Simulation summary

compound, symmetry, system, functional, remark, result, expt.
rock-salt SnTe, Fm-3m, -, vdW-DF-cx, -, mean atomic volume 32.2 Å3/atom, volume = 31.55 Å³/atom (diffraction)
14H-SiC, -, +1.5% (10-10) biaxial strain, PBE, doubtful, strain energy 7.576 meV/atom, -
TiNb₃Ru₄, "P4/mmm, tetragonal", -, PBE, -, E_f -0.33 eV per atom, -
ZnSnN₂, "R3m, rhombohedral", at 3 gigapascals, PBE, -, mean atomic volume 13.8 Å3/atom, -
Ga5B2N7, R3m, -, LDA, -, effective mass of electrons 0.27 mₑ, -
HfSSe, "P3m1, trigonal", -, vdW-DF2, -, mean atomic volume 26.1 Å3/atom, -
Al₈BC₅, "R-3m, rhombohedral", [0001] axis strained uniaxially by +1.6%, PBEsol, -, strain energy 2.561 meV/atom; uniaxial tensile stress (negative in compression) 4.418 GPa, -
ordered W₀.₂₅Mo₀.₇₅S₂, "Pmm2, orthorhombic", -1.2% (010) biaxial strain, GFN1-xTB (tight binding), doubtful: it relaxed to a cell whose proportions differ from the given one's by over 8%, calculated direct band gap 1.397 eV, -